Simulation summary

formula	space group	case	functional	remark	result	expt.
hexagonal gallium scandium nitride Ga2ScN3	P6_3mc, no. 186	+2.4% axial strain in the [11-20] direction	PBE	-	length of lattice vector a 3.319 Å; c 15.91 Å; mass density 4.880 g/cm³; mean nearest-neighbour distance 1.993 Å; minimum distance from Ga to its nearest neighbors 1.966 Å; maximum distance from Ga to its first-shell neighbors 2.029 Å	-
indium gallium telluride InGaTe2	-	isolated sheet	PBEsol	without LO-TO splitting	ω_max(Γ) 246 cm^-1	-
Ba2SbPO6	Fm-3m	-	PBE	-	reciprocal of the direction-averaged inverse hole effective mass 0.940 m_0	-
trigonal barium magnesium phosphide BaMg2P2	P-3m1, no. 164	ε_biax = +0.75% in the (0001) plane	PBEsol	-	strain perpendicular to the (0001) plane -0.434 %	-
monoclinic InAlSc2Y2P6	P2/m, no. 10	-	MACE-MPA-0 (machine-learned potential)	-	wavenumber of the lowest-lying optical phonon at the Brillouin zone centre (negative if imaginary) 64.52 cm^-1	-
HfSiC2	P63mc	-	rev-vdW-DF2	-	V/N 13.1 A^3/atom	-
trigonal HfSSe	P3m1, no. 156	P3m1 ordered phase, 50% dissimilar pairs	PET-MAD-S 1.6+D3(BJ) (machine-learned potential)	-	V/N 23.6 A^3/atom	-
orthorhombic magnesium zinc oxide MgZn2O3	Cmc2_1, no. 36	-	LDA	-	calculated Eg (direct) 1.642 eV	MgZn2O3 (alloy, P63mc): band gap = 3.99 eV (film, optical transmission)